Cd$_2$ZnS$_2$Se [Cm], neutral missing Se atom (v$_{Se}$) (site 2 of 2), simulation box of 24 atoms / PBEsol (remark: doubtful: it relaxed to a cell whose proportions differ from the given one's by over 8%) / calculated largest energy gap near the Fermi level: 1.286 eV / calculated E$_{gap}$ (HOMO-LUMO): 1.286 eV
CsPO$_2$H$_2$ [Pnma], Si-for-P substitution (Si$_{P}$), 1-in-8 replacement / HSE06 / calculated largest energy gap near the Fermi level: 4.802 eV / calculated E$_{gap}$ (HOMO-LUMO): 1.642 eV / total spin moment per cell: 1 μB / largest on-site spin moment: 0.253 μB
hexagonal-diamond Ge / GW (G0W0@r²SCAN) / calculated largest energy gap near the Fermi level: 0.365 eV / calculated E$_{gap}$ (HOMO-LUMO): 0.365 eV
CdZn3O4 [R-3m], Al substituting for Zn (site 2 of 2), 8.33% Al / r²SCAN+D3(BJ)-ATM / calculated largest energy gap near the Fermi level: 0.810 eV / calculated E$_{gap}$ (HOMO-LUMO): 0.000 eV; vs lab value: CdZn3O4 (alloy, P63mc): band gap 2.46 eV (film, near-band-edge luminescence)